DFT results

[Stillinger-Weber (force field)] Cd₄HgS₅ [R3m, No. 160]: Hill-averaged shear modulus GH = 37.59 GPa, Hill Young's modulus EH = 93.95 GPa, elastic tensor component C11 = 115.8 GPa, elastic tensor component C12 = 37.19 GPa, elastic tensor component C13 = 34.14 GPa, elastic tensor component C33 = 120.0 GPa
[PET-OMat-S (machine-learned potential)] TiNbCu₃ [I4mm, No. 107]: Hill-averaged shear modulus GH = 38.34 GPa, Hill Young's modulus EH = 105.7 GPa, elastic tensor component C11 = 158.5 GPa, elastic tensor component C12 = 147.1 GPa, elastic tensor component C13 = 124.1 GPa, elastic tensor component C33 = 198.6 GPa
[PET-OMAD-S (machine-learned potential)] In7BAs8 [Pmm2]: Hill-averaged shear modulus GH = 25.09 GPa, Hill Young's modulus EH = 65.71 GPa, Poisson's ratio from the Hill-averaged bulk and shear moduli = 0.309, calculated Vickers hardness (empirical relation) = 3.789 GPa, isotropic aggregate VP = 4.024 km s⁻¹, speed of sound (shear waves, polycrystal) = 2.114 km s⁻¹
[DFT (PBE)] GaAlNP [Pmm2]: Hill-averaged shear modulus GH = 65.50 GPa, Hill Young's modulus EH = 164.6 GPa, Poisson's ratio from the Hill-averaged bulk and shear moduli = 0.256, calculated Vickers hardness (empirical relation) = 9.891 GPa, isotropic aggregate VP = 7.260 km s⁻¹, speed of sound (shear waves, polycrystal) = 4.156 km s⁻¹
[MACE-MPA-0 (machine-learned potential)] La2PN [P4/mmm], on the lattice of Y2PN: Hill-averaged shear modulus GH = 62.72 GPa, Hill Young's modulus EH = 168.5 GPa, elastic tensor component C11 = 258.9 GPa, elastic tensor component C12 = 198.3 GPa, elastic tensor component C13 = 82.32 GPa, elastic tensor component C33 = 370.1 GPa
[DFT (PBE)] Si₆GeSn₅ [P3m1, No. 156] (remark: doubtful): Hill-averaged shear modulus GH = 31.80 GPa, Hill Young's modulus EH = 80.53 GPa, elastic tensor component C11 = 99.89 GPa, elastic tensor component C12 = 48.23 GPa, elastic tensor component C13 = 21.74 GPa, elastic tensor component C33 = 133.3 GPa
[DFT-LDA] SnSiC2 [P-6m2]: Hill-averaged shear modulus GH = 38.22 GPa, Hill Young's modulus EH = 99.78 GPa, elastic tensor component C11 = 384.5 GPa, elastic tensor component C12 = 188.6 GPa, elastic tensor component C13 = 12.15 GPa
[DFT-LDA] Ga₃P₂Sb [P3m1, No. 156] (remark: doubtful): Hill-averaged shear modulus GH = 42.72 GPa, Hill Young's modulus EH = 107.3 GPa, elastic tensor component C11 = 136.2 GPa, elastic tensor component C12 = 46.06 GPa, elastic tensor component C13 = 35.88 GPa, elastic tensor component C33 = 151.0 GPa
[DFT (PBEsol)] NaLi5As2 [P3m1]: Hill-averaged shear modulus GH = 24.70 GPa, Hill Young's modulus EH = 59.27 GPa, elastic tensor component C11 = 77.79 GPa, elastic tensor component C12 = 18.05 GPa, elastic tensor component C13 = 11.28 GPa
[PET-OMAD-S (machine-learned potential)] Ti2HfCN2 [P3m1]: Hill-averaged shear modulus GH = 167.3 GPa, Hill Young's modulus EH = 410.4 GPa, elastic tensor component C11 = 462.4 GPa, elastic tensor component C12 = 131.1 GPa, elastic tensor component C13 = 156.2 GPa, elastic tensor component C33 = 434.6 GPa
[MACE-MPA-0 (machine-learned potential)] GeSiC₂ [P3m1, No. 156]: Hill-averaged shear modulus GH = 127.2 GPa, Hill Young's modulus EH = 310.0 GPa, elastic tensor component C11 = 370.2 GPa, elastic tensor component C12 = 109.1 GPa, elastic tensor component C13 = 60.42 GPa, elastic tensor component C33 = 451.7 GPa
[DFT (PBE)] cuprite Cu₂O: Hill-averaged shear modulus GH = 5.74 GPa, Hill Young's modulus EH = 16.94 GPa, elastic tensor component C11 = 119.8 GPa, elastic tensor component C12 = 109.6 GPa, elastic tensor component C44 = 6.23 GPa; vs experimental value: shear modulus 10.35 GPa (Cu2O type, Hill average from single-crystal elastic constants, ultrasonic pulse), Young's modulus 30.12 GPa, C11 121 GPa (cuprite, simple cubic, quoted earlier experiment), C12 105 GPa, C44 12.14 GPa (293 K, ultrasonic pulse echo)
[DFT (PBE)] MgO [Pm-3n]: Hill-averaged shear modulus GH = 34.61 GPa, Hill Young's modulus EH = 92.54 GPa, energy relative to the rock-salt phase = 135.2 meV atom⁻¹; vs experimental value: MgO (Fm-3m): Young's modulus 310 GPa (ceramic, typical value); MgO (periclase, Fm-3m): shear modulus 131 GPa (298 K, isotropic aggregate (VRH))
[MACE-MPA-0 (machine-learned potential)] Ba₃TaHf₂O₉ [P4/mmm, No. 123]: Hill-averaged shear modulus GH = 88.49 GPa, Hill Young's modulus EH = 223.9 GPa, elastic tensor component C11 = 299.4 GPa, elastic tensor component C12 = 88.48 GPa, elastic tensor component C13 = 89.31 GPa, elastic tensor component C33 = 296.2 GPa
[MACE-MPA-0 (machine-learned potential)] Ni2CuAl2 [P3m1]: Hill-averaged shear modulus GH = 55.33 GPa, Hill Young's modulus EH = 144.4 GPa, elastic tensor component C11 = 195.9 GPa, elastic tensor component C12 = 101.6 GPa, elastic tensor component C13 = 64.11 GPa, elastic tensor component C33 = 261.7 GPa
[MACE-MPA-0 (machine-learned potential)] Fe₅Rh₄Ir [P4/m, No. 83]: Hill-averaged shear modulus GH = 56.75 GPa, Hill Young's modulus EH = 155.6 GPa, elastic tensor component C11 = 288.5 GPa, elastic tensor component C12 = 126.8 GPa, elastic tensor component C13 = 187.4 GPa, elastic tensor component C33 = 229.2 GPa